[r2SCAN] AgAu3Zn2(110) surface (Cmmm, No. 65), Au termination above Zn, Au and Zn: electron work function = 4.86 eV
[r2SCAN with HSE06 band edges] AgIr(SO4)2 (C2/m, No. 12), nitrogen dopant on an oxygen site (N_O), Wyckoff 8j, (x, y, z) = (0.02, 0.26, 0.29), defect E_f minimized over growth conditions: energy of formation for net charge +1 with the electron chemical potential at the VBM = 2.12 eV, energy of formation for net charge 0 with the electron chemical potential at the VBM = 2.63 eV, energy of formation for net charge -1 with the electron chemical potential at the VBM = 4.46 eV
[r2SCAN+rVV10] Fe2Ga2S5 (P63/mmc, No. 194): mean atomic volume = 18.8 Å^3/atom
[HSE06] CaGe(PO4)2(311) surface (C2/c, No. 15), O termination above a half-occupied layer of O and O, from the bulk band edges: ionization potential = 9.50 eV
[r2SCAN+rVV10 with HSE06 band edges] CuAu-I ordered In0.5Ga0.5As (P-4m2, No. 115), indium on the gallium site (In_Ga), in the growth environment that most promotes this defect: ΔHf (EF = E_VBM + Eg/2) = -0.05 eV
[r2SCAN+rVV10] La2Fe2I (P63/mmc, No. 194): mean atomic volume = 26.6 Å^3/atom [measured: volume 26.19 Å³/atom (293 K, diffraction)]
[HSE06] wurtzite ZnTe (P63mc), Ho on Zn's site (remark: 4f levels left out): (+1/−1) thermodynamic transition level above the valence band edge = 1.98 eV, (+1/−1) thermodynamic transition level below the conduction band edge = 0.37 eV
[HSE06] Ba5NbTa3O15 (P-3m1, No. 164), statistically disordered mixed crystal: computed E_gap = 4.33 eV
[r2SCAN] K2Si2O5 (Cc), self-trapped hole: self-trapping energy EST = 1.23 eV, level position above the VBM = 2.68 eV, distortion energy E_dist = 1.45 eV
[r2SCAN] monoclinic zirconium(IV) oxide (P21/c, No. 14), complex of a fluorine dopant on an oxygen site and a strontium dopant on a zirconium site (F_O–Sr_Zr): lowest energy found at a separation of 4.91 Å relative to the nearest-neighbor pair (charge state -1) = 0.58 eV, lowest energy found at a separation of 5.02 Å relative to the nearest-neighbor pair (charge state -1) = 0.56 eV
[HSE06] BaCl2·H2O (Pnma, No. 62), fluorine dopant on an oxygen site (F_O): (+1/−1) thermodynamic transition level above the valence band edge = 3.01 eV, (+1/−1) thermodynamic transition level below the conduction band edge = 3.61 eV
[HSE06] HfO2 (Pca21), Al on Hf's site next to Al on Hf's site: metastable (−1/−2) thermodynamic transition level above the valence band edge = 1.34 eV, metastable (−1/−2) thermodynamic transition level below the conduction band edge = 4.74 eV